{"compound": "HfNbSn2S8", "space_group": "#6", "system": "ultrathin sheet, 1-layer", "method": "r2SCAN+SOC", "E_vac − EF [eV]": 5.8}
{"compound": "HgZn5S6", "space_group": "#156", "system": "P_S (site 5 of 6), 1-in-24 replacement", "method": "DFT (PBEsol)", "remark": "doubtful: the moment doesn't fit the electron count, so bands are partly filled on this k-mesh", "total magnetic moment per cell [μB]": 0.556, "highest spin magnetic moment among all atomic sites [μB]": 0.108}
{"compound": "TiAu2", "space_group": "I4/mmm", "system": "Ge substituting for Ti, 1 in 9", "method": "DFT (PBEsol)", "substitution energy E_sub [eV]": 1.7}
{"compound": "Ba2Au3InGa4", "space_group": "P-4m2", "system": "neutral Ba vacancy, 30-atom cell, from the pure elements", "method": "DFT (PBEsol)", "formation energy [eV]": 3.4}
{"compound": "EuFeO3", "space_group": "Pnma", "system": "(100) surface, 8.0 Å film", "experiment": "EuFeO3 (Pnma): band gap = 2.5 eV (film, spectroscopic ellipsometry)", "method": "hybrid DFT (HSE06)", "remark": "not the ground state; doubtful: the run may have ended in a false, metastable or unconverged electronic or spin state", "calculated VBM–CBM gap [eV]": 0.0}
{"compound": "ScSb3Se4Te2", "space_group": "P1", "system": "neutral Sb vacancy (site 2 of 3), 30-atom cell, from the pure elements", "method": "SevenNet-0+D3(BJ) (machine-learned potential)", "formation energy [eV]": 1.5}
{"compound": "AuCuSnBi(11-20) slab", "space_group": "#156", "system": "4.4 Å slab", "method": "DFT (PBEsol)", "surface formation energy [J m⁻²]": 0.6}
{"compound": "AgCu5(110) slab", "space_group": "#123", "system": "3.7 Å slab", "method": "r2SCAN+SOC", "E_vac − EF [eV]": 4.7}
{"compound": "Mg2VO3", "space_group": "Immm", "system": "neutral V vacancy, 48-atom cell, from the pure elements", "method": "MS1", "remark": "doubtful: it includes the strain energy of another functional's geometry", "formation energy [eV]": 0.8}
{"compound": "CaLa2Zn", "space_group": "#123", "system": "neutral V_La, 32-atom cell, chemical potentials of the pure elements", "method": "hybrid DFT (HSE06)", "remark": "doubtful: it includes the strain energy of another functional's geometry", "formation energy [eV]": 1.6}
{"compound": "BaMgCdPAs", "space_group": "Cmc21", "method": "DFT (r2SCAN)", "atomic volume [Å³/atom]": 25}
{"compound": "La2ScInO6", "space_group": "#14", "system": "Pb_In, 1-in-4 replacement", "method": "DFT (PBEsol)", "calculated maximum gap around the Fermi energy [eV]": 1.812, "calculated energy of the lowest unoccupied state relative to the highest occupied state [eV]": 0.000}
{"compound": "YNbSi(100) slab", "space_group": "#139", "system": "7.9 Å slab", "method": "hybrid DFT (HSE06)", "remark": "doubtful: it includes the strain energy of another functional's geometry", "surface formation energy [J m⁻²]": 1.9}
{"compound": "CoPt2Al", "space_group": "P4/mmm", "system": "neutral Al-on-Pt antisite, 32-atom cell", "method": "PBEsol+DMFT", "largest local d moment surviving at long times in the paramagnet [μB]": 1.166, "max. d-shell μ_inst [μB]": 1.696}
{"compound": "Sc10HfZrAg8", "space_group": "#139", "method": "BEEF-vdW", "density of states within about 0.4 eV of the Fermi energy [states/eV per atom]": 1.167}
{"compound": "Ba2BiNbO6(010) slab", "space_group": "#12", "system": "9.0 Å slab", "method": "DFT (r2SCAN)", "surface formation energy [J m⁻²]": 0.8}
{"compound": "MgPd2(001) slab", "space_group": "#62", "system": "8.1 Å slab", "method": "DFT (PBEsol)", "surface formation energy [J m⁻²]": 1.6}
{"compound": "orthorhombic indium monosulfide", "space_group": "#58", "experiment": "band gap = 2.07 eV (β, orthorhombic, indirect)", "method": "hybrid DFT (HSE06)", "remark": "doubtful: the k-points may have missed a band edge, or a crossing of bands", "calculated maximum gap around the Fermi energy [eV]": 1.883, "calculated energy of the lowest unoccupied state relative to the highest occupied state [eV]": 1.883}
{"compound": "PdAl2", "space_group": "#225", "system": "Sb_Al, 1-in-32 replacement", "method": "hybrid DFT (HSE06)", "remark": "doubtful", "density of states within about 0.4 eV of the Fermi energy [states/eV per atom]": 0.279}
{"compound": "germanium ditelluride (GeTe2)", "space_group": "#15", "system": "(001)-oriented surface, 17.2 Å slab", "experiment": "GeTe2 (phase not stated): optical gap = 0.84 eV (film, annealed at 80 °C, partly crystallised, Tauc plot)", "method": "hybrid DFT (HSE06)", "calculated VBM–CBM gap [eV]": 0.9}
{"compound": "Au2Ag3", "space_group": "I4/mmm", "system": "In substituting for Ag (next to 8 Ag and 4 Au), 1 in 15", "method": "r2SCAN+SOC", "remark": "doubtful: it includes the strain energy of another functional's geometry", "substitution energy E_sub [eV]": -0.2}
{"compound": "CaCdI4", "space_group": "C2/m", "method": "r2SCAN+D3(BJ)+SOC", "hole effective mass (harmonic mean over directions) [m_e]": 0.691}
{"compound": "V4Co5", "space_group": "I4/mmm", "system": "(110) surface, 10.7 Å film", "method": "DFT (r2SCAN)", "E_vac − EF [eV]": 4.7}
{"compound": "TaNiSi", "space_group": "#189", "method": "hybrid DFT (HSE06)", "calculated VBM–CBM gap [eV]": 0.0}